Simulation summary

ordered Mg0.5Zn0.5S (Cm) was studied in DFT (PBEsol), where its hole mass (harmonic mean over directions) equals 0.505 m_e, its shear modulus (Hill average) equals 24.20 GPa, its Young's modulus (Hill average) equals 64.87 GPa, its Poisson's ratio (Hill average) equals 0.340, its longitudinal speed of sound in a polycrystal equals 5.710 km/s and its transverse speed of sound in a polycrystal equals 2.810 km/s. Within SCAN+rVV10, the Sb(Si) defect in Cu2HgS3SiTe (Cm) (on 1 of 4 sublattice sites) (remark: doubtful: it includes the strain energy of another functional's geometry) is found to have a substitution energy of 1.90 eV. Within Hartree-Fock, CdCu2GeSe4 (Fmm2) is found to have a calculated band gap of 7.53 eV. Experiment gives CdCu2GeSe4 (tetragonal stannite, I-42m) a band gap of 1.2 eV (single crystal, 300 K, optical absorption). the (110) intermetallic Mg3Ir2Ag surface (P4/mmm) (film 11.2 angstroms in thickness) was studied in MS-PBEl (remark: doubtful: it includes the strain energy of another functional's geometry), where its surface energy equals 1.55 J/m². Within DFT (PBEsol), Cd2HgSe2Te (Cm) is found to have a volume of 30.2 Å³ per atom. A neutral K interstitial in KCrS2 (R3m) (28-atom cell) was studied in PBEsol+DMFT, where its largest lasting moment of a d shell in the paramagnet equals 3.419 μB and its largest instantaneous moment of a d shell equals 3.590 μB. the (11-20) intermetallic SrMg2Zn2In2 surface (R-3m) (film 9.2 angstroms in thickness) was studied in GAM (remark: doubtful: it includes the strain energy of another functional's geometry), where its surface energy equals 0.42 J/m². Within r2SCAN meta-GGA, the W(Ta) defect in TaRu3B (tantalum ruthenium boride) (Pm-3m) (on 1 of 8 sublattice sites) is found to have a lattice constant a of 4.039 Å, a mean distance from the doped site to its 12 nearest neighbours of 2.820 Å and a change in volume per atom of -0.243 %. Within DFT (PBEsol), a (001) slab of CeSb (cerium antimonide) (Fm-3m) (film 6.3 angstroms in thickness) is found to have a surface energy of 0.68 J/m². Within MACE-MPA-0 (machine-learned potential), the Rh(i)^0 defect in KNiRhCl6 (potassium nickel rhodium chloride) (P312) (27-atom host supercell, chemical potentials taken from the elemental phases) is found to have a defect formation energy of 1.87 eV. The Hf(Y) defect in intermetallic Mg2YAg (Cmcm) (on 1 of 8 sublattice sites) was studied in HSE06 hybrid DFT, where its density of states within about 0.4 eV of the Fermi level equals 0.514 states/eV per atom. the (111) L12 Rh3Ti surface (film 11.0 angstroms in thickness) was studied in HSE06 hybrid DFT (remark: doubtful: it includes the strain energy of another functional's geometry), where its surface energy equals 2.34 J/m². ordered WS0.25Te1.75 (Pm) was studied in HSE12, where its calculated widest gap near the Fermi level equals 1.168 eV and its calculated gap between filled and empty levels equals 1.168 eV. Within r2SCAN meta-GGA, intermetallic Ta7Mo (Pmmm) is found to have a lattice constant a of 3.278 Å, a lattice constant b of 4.658 Å and a lattice constant c of 9.275 Å. Within DFT (PBEsol), a neutral B interstitial in HfTiN2 (R3m) (28-atom cell) is found to have a density of states within about 0.4 eV of the Fermi level of 0.400 states/eV per atom. Within HISS, the v(Ca)^0 defect in intermetallic CaMg11Pd (C2/m) (cell size N_atoms = 52) is found to have a density of states within about 0.4 eV of the Fermi level of 0.395 states/eV per atom. the (101) intermetallic Ti2TaCo3 surface (P4/mmm) (film 5.5 angstroms in thickness) was studied in r2SCAN meta-GGA, where its density of states within about 0.2 eV of the Fermi level equals 0.924 states/eV per atom. The Au(Pd) defect in intermetallic SrPdIn4 (P2_1/m) (on 1 of 4 sublattice sites) was studied in rVV10 (remark: doubtful: it includes the strain energy of another functional's geometry), where its substitution energy equals 0.36 eV. Within r2SCAN meta-GGA, the Pb(In) defect in intermetallic SrNi4In2 (I4/mcm) (on 1 of 8 sublattice sites) is found to have a substitution energy of 0.45 eV. Within DFT (PBEsol), intermetallic Zr4Ti2Ni9 (Cm) is found to have a volume of 13.9 Å³ per atom. A (100) slab of Y2ScGe2 (yttrium scandium germanide) (P4/mbm) (film 7.3 angstroms in thickness) was studied in DFT (PBEsol), where its work function equals 3.15 eV. intermetallic Pd4Au3Al (I4/mmm) was studied in optB88-vdW, where its density of states within about 0.4 eV of the Fermi level equals 0.329 states/eV per atom. Within vdW-DF-cx, the Sb(Si) defect in Cu2MnSe4Si (I-42m) (on 1 of 4 sublattice sites) is found to have a net spin moment of the cell of 19.04 μB and a largest spin moment on one atom of 4.497 μB. Y2RhAl8 (P4/mmm) was studied in DFT (PBEsol), where its elastic constant C33 equals 192.5 GPa, its elastic constant C44 equals 72.51 GPa and its Poisson's ratio (Hill average) equals 0.194. A (11-20) slab of La2PdNiSb2 (lanthanum palladium nickel antimonide) (P-6m2) (film 9.0 angstroms in thickness) was studied in HSE06 hybrid DFT (remark: doubtful: it includes the strain energy of another functional's geometry), where its surface energy equals 1.05 J/m². intermetallic HfPd2Cu (P4/mmm) was studied in r2SCAN meta-GGA, where its density of states within about 0.4 eV of the Fermi level equals 0.299 states/eV per atom. Within DFT (PBEsol), Ag6CsRbS3Te (Cm) is found to have a longitudinal speed of sound in a polycrystal of 2.106 km/s, a transverse speed of sound in a polycrystal of 1.167 km/s and an elastic Debye temperature of 123.7 K. Within DSH, Pd substituting for Mg in Mg2C (Fm-3m) (2.5% Pd) is found to have a calculated widest gap near the Fermi level of 0.731 eV, a calculated gap between filled and empty levels of 0.542 eV, a net spin moment of the cell of 2 μB and a largest spin moment on one atom of 0.517 μB. Within PET-MAD-S 1.6 (machine-learned potential), the Mg(Ge)^0 defect in BaGeMg4Si2 (P4/mmm) (32-atom host supercell, chemical potentials taken from the elemental phases) is found to have a defect formation energy of 2.80 eV. Within HSE06 hybrid DFT, a (100)-cut slab of intermetallic MnAl (ca. 8 Å thick, in the ordered crystal's own setting, outermost Al sites occupied by Ga) is found to have a density of states within about 0.2 eV of the Fermi level of 0.327 states/eV per atom, a spin polarisation near the Fermi level of -22.59 % and a largest spin moment on one atom of 3.988 μB. Within DFT (PBEsol), Sc4HfCu5 (P4/mmm) is found to have an energy of formation of -0.23 eV per atom. Within DFT-LDA, the Sb(Ge) defect (next to 1 S) in Ge3S2SnTe2 (Pm) (on 1 of 12 sublattice sites) is found to have a calculated gap between filled and empty levels of 0.000 eV.